Compound & Symmetry & Case & Method & Volume [Å³/atom] & measured \\
\hline
hexaindium heptasulfide (In$_6$S$_7$) & #11 & -1.5% biaxial strain in the (001) plane & PBEsol & 22.2 & unstrained In6S7 (P21/m): volume = 22.86 Å³/atom (diffraction) \\
MgHg$_4$SeTe$_4$ & #160 & - & r2SCAN & 34.0 & - \\